Crystal	Symmetry	Case	Method	Remark	Theoretical band gap [eV]	measured
tetragonal Mn₂CaSi₂N	I4/mmm	-	r2SCAN+SOC	not the ground state	0.00	-
monoclinic ordered In₀.₂₅Ga₀.₂₅Al₀.₅Sb	Cm	-	TASK	-	1.13	-
CsRbInBr5	Pmmm	-	DD-r2SCANH+SOC	-	4.71	-
AlB2-type chromium diboride	-	shear strain of +0.75% between the [1-100] and [11-20] directions	MS-B86bl	-	0.00	unstrained CrB2 (P6/mmm): band gap = 0 eV (a metal, no gap)
orthorhombic V₃C₂N	Immm	+1.5% (001) biaxial strain, out-of-plane dimension fixed	PBEsol+DMFT	-	0.00	-
tetragonal SrN₂ (strontium diazenide)	I4/mmm	-	hybrid DFT (HSE06)	-	0.00	-
trigonal Al₂GaN₃	P3m1	under 4.5 GPa	DFT (PBEsol)	-	2.96	Al2GaN3 (alloy, P63mc): band gap = 4.87 eV (film, optical transmittance and reflectance)
Tl3Ga3SeS2Te3	P1	at 2 GPa	r2SCAN+D3(BJ)	-	0.59	-
rhombohedral BiAlCdSe	R3m	-	M06-2X	-	2.20	-
rhombohedral RhW₄	R-3m	-	HSE12s	-	0.00	-
monoclinic CaC₂N₂Se₂	C2/c	-	hybrid DFT (HSE06)	-	4.08	-
rhombohedral ordered ZnS₀.₄Se₀.₂Te₀.₄	R3m	-	hybrid DFT (HSE06)	-	1.29	-